First-principles data

- TiSnS4, 2D sheet: revPBE (remark: doubtful: the gap is so narrow that the bands may be crossed or inverted) computed minimum direct band gap 0.754 eV
- AlNbO4 (I-4m2): r2SCAN meta-GGA ΔHf -3.07 eV per atom
- SnSiGe (Cm), -0.8% biaxial strain in the (100) plane: GFN1-xTB (tight binding) (remark: without LO-TO splitting) highest Γ-point phonon frequency 383 cm^-1
- La5Sb3 (No. 193): PBE+D3(BJ) density of states within about 0.4 eV of the Fermi energy 0.929 states/eV per atom
- Cr3P2O8 (No. 14): r2SCAN meta-GGA net magnetic moment μ 0.31 Bohr magnetons per atom
- Ti3WIrCu5 (Amm2): WC density of states within about 0.2 eV of the Fermi energy 0.714 states/eV per atom
- post-perovskite sodium magnesium trifluoride: SevenNet-l3i5 (machine-learned potential) energy per atom referenced to the Pnma structure 29.61 meV/atom
- NbW3S7Se (No. 156), +0.8% uniaxial strain parallel to [11-20]: r2SCAN+D3(BJ) unit cell dimension a 3.225 angstrom, c lattice constant 24.76 angstrom, density 7.024 g/cc, average nearest-neighbor distance 2.429 angstrom, minimum first-shell distance around S 2.405 angstrom, maximum first-shell bond length around sulfur 2.450 angstrom
- CuIn (No. 166), at a pressure of 5 GPa: DFT-LDA density of states within about 0.2 eV of the Fermi energy 0.337 states/eV per atom, average vF 12.27 10⁵ m/s
- BiRuLa2O6 (No. 146), at a pressure of 5 GPa: vdW-DF-C09 atomic volume 13.9 Å^3/atom
- NaBiTi2O6 (NBT) (No. 12): DFT (PBE) energy per atom referenced to the P4/mmm structure -40.61 meV/atom
- ordered Sn0.625Si0.375 (No. 215): DFT (PBE) ΔHf 0.14 eV per atom
- Ag5CuSn2 (No. 25), -2% isotropic strain within the (100) plane: DFT (PBEsol) (remark: doubtful) density of states within about 0.2 eV of the Fermi energy 0.244 states/eV per atom
- La3Ni8B4C2 (No. 69): DFT (PBE) ΔHf -0.16 eV per atom
- Cs2PtI6 (cesium hexaiodoplatinate(IV)) (No. 225): DFT (PBEsol) atomic volume 39.8 Å^3/atom; vs observed: volume 40.73 Å³/atom (diffraction)
- MoFe2Al (No. 139): DFT (PBEsol) atomic volume 12.2 Å^3/atom
- Ir2PtPdSi4 (No. 6), (001) biaxial strain, ε∥ = -3.6%, ε⊥ = 0: DFT (PBEsol) average nearest-neighbor distance 2.364 angstrom, minimum first-shell distance around Pt 2.368 angstrom, maximum first-shell bond length around platinum 2.915 angstrom
- ordered Zr0.5Ti0.5NbN2 (No. 160), -2% isotropic strain within the (0001) plane: MS2 density of states within about 0.2 eV of the Fermi energy 0.430 states/eV per atom
- Mo2S2SeTe (P3m1): DFT-LDA ΔHf -0.75 eV per atom
- HfZrSnS6, 2D sheet, -1.2% in-plane biaxial strain: r2SCAN meta-GGA EA 5.81 eV
- Fe2Co2Pt3 (No. 107): PET-OMat-S (machine-learned potential) ΔHf -0.11 eV per atom
- BN (P-6m2): GW (G0W0@PBE) computed bandgap energy 5.80 eV; vs observed: optical gap 6.04 eV (deep-UV cryogenic micro-photoluminescence of the exciton)
- LaNdFeO4 (No. 107): SevenNet-0 (machine-learned potential) K0 134 GPa
- PdAu3Sn (P3m1): PET-OMat-S (machine-learned potential) ΔHf -0.15 eV per atom
- Pb2HfTiO6 (Fm-3m), +1% biaxial strain in the (001) plane: mBJ hole effective mass mh* harmonically averaged over directions 0.545 m₀
- MgZn2S3 (No. 31): DFT (PBEsol) hole effective mass mh* harmonically averaged over directions 0.484 m₀
- 21R-carborundum, -0.5% uniaxial strain parallel to [0001]: MEAM (force field) strain-induced change in total energy 0.380 meV/atom, uniaxial stress σ (positive in tension) -2.350 GPa
- CuGaCl2Br2 (No. 8): PET-MAD-S 1.6+D3(BJ) (machine-learned potential) lowest optical-branch frequency at the BZ center (negative for an imaginary mode) 31.94 cm^-1
- CsAuO2 (No. 194): MACE-MPA-0 (machine-learned potential) lowest optical-branch frequency at the BZ center (negative for an imaginary mode) -158.9 cm^-1
- CrN (chromium(III) nitride) (No. 139), -1.2% isotropic strain within the (001) plane: MACE-MPA-0 (machine-learned potential) strain-induced change in total energy 2.997 meV/atom, average in-plane stress (tensile positive) -4.972 GPa
- Ru2MoSi6 (No. 71): DFT (PBE) ΔHf -0.34 eV per atom
- CuSn3O4 (P4mm), at 1.5 GPa: DFT-LDA atomic volume 15.2 Å^3/atom